compound  symmetry  system  method  result  measured
ordered Ba0.5Sr0.5SnSe3  Imm2  -  DFT-r2SCAN  atomic volume 29.1 Å3/atom  -
ordered Mg0.5Cd0.5I1.25Cl0.75  -  2D form, biaxial strain ε∥ = +4%  DFT-PBEsol  calculated direct band gap 2.376 eV  -
ZrVSi2  Pmn21  strained +5.4% in shear between [001] and [010]  DFT (LDA)  mean nearest-neighbour distance 2.472 Å; minimum distance from Zr to its nearest neighbors 2.617 Å; longest Zr–neighbour distance in the first coordination sphere 2.950 Å  -
rhombohedral perovskite KNbO3  -  -  MACE-MPA-0+D3(BJ) (machine-learned potential)  atomic volume 13.4 Å3/atom  KNbO3 (P4mm): volume 12.98 Å³/atom (diffraction)
Ga2AlAs3  Imm2  +1% biaxial strain in the (001) plane  GLLB-SC  effective mass of electrons 0.08 m₀  -
Rb2CuSbCl6  P-3m1  -  DFT-PBEsol  lattice parameter a 7.173 Å; lattice parameter c 6.064 Å; crystallographic density Dx 3.496 g/cc; mean nearest-neighbour distance 2.756 Å  -
wurtzite AlAs  -  cell parameters taken from GaAs  DFT-PBE  elastic Debye temperature θD 377.2 K  unstrained AlAs (sphalerite, F-43m): Debye temperature 417 K
Sc3CoC4  Immm  ε_[100] = -1%, uniaxial  PET-OMat-S (machine-learned potential)  strain energy Es 0.757 meV per atom; longitudinal stress in uniaxial tension (+) or compression (−) -2.212 GPa  -
SiO2  P6222  -  DFT-PBE  formation enthalpy -2.79 eV/atom  SiO2 (alpha quartz, P3121): formation enthalpy -910.7 kJ/mol (single crystal, 298.15 K)
ordered Ta0.5Nb0.5Mn2  F-43m  -  DFT-r2SCAN  calculated band-gap energy 0.00 eV  -
ordered Ga0.5Al0.5Sb  P-4m2  -  DFT (LDA)  atomic volume 28.0 Å3/atom  -
SnGeSb2TeSe4  Cm  -  DFT-PBE  formation enthalpy -0.22 eV/atom  -
LiFeF3  Cmc21  -  PBE+U  largest single-site spin moment (m_max) 3.780 μB  -
ordered Ga0.625Al0.375N  Cm  ε_[001] = -2%, uniaxial  DFT-PBEsol  atomic volume 10.9 Å3/atom  -
wurtzite CdO  -  -  LAK  atomic volume 17.1 Å3/atom  CdO (Fm-3m): volume 12.95 Å³/atom (diffraction)
ordered Hf0.5Ti0.5S2  I41/amd  -  DFT-PBEsol  formation enthalpy -1.22 eV/atom  -
NbN  P63mc  -  DFT-r2SCAN  lattice parameter a 3.175 Å; lattice parameter c 6.011 Å; crystallographic density Dx 6.766 g/cc; mean nearest-neighbour distance 1.973 Å; shortest interatomic distance involving Nb 1.973 Å  NbN (δ, cubic, B1 (rock-salt), Fm-3m): density 8.47 g/cm³ (calculated from X-ray lattice constants)
Sr2ZrRuO6  I4/m  biaxially strained by -1.5% in the (001) plane  DFT-HSE06  total magnetic moment per atom 0.20 μB per atom  -
Ba2SrV2O7  I4/mmm  -  PBE+U  total magnetic moment per atom 0.00 μB per atom  -
ordered Sn0.25Si0.75  Fmm2  under biaxial strain of +1.5% in the (010) plane, other dimensions fixed  DFT-PBEsol  strain energy Es 5.458 meV per atom; average of the two in-plane principal stresses (tension taken as positive) 2.390 GPa  -
Si3Ge2C3  Cmm2  +1.5% biaxial strain in the (001) plane, other dimensions held  DFT-HSE06  calculated direct band gap 0.440 eV  -
Ta2MoVC4  C2/m  +2% biaxial strain in the (001) plane, other dimensions held  MACE-MPA-0 (machine-learned potential)  strain energy Es 20.38 meV per atom; average of the two in-plane principal stresses (tension taken as positive) 14.71 GPa  -
In2GaTe2Se  Immm  -  DFT-PBEsol  atomic volume 26.2 Å3/atom  -
Zr3Ge3N8  Imm2  -  DFT-PBE  effective mass of electrons 0.26 m₀  -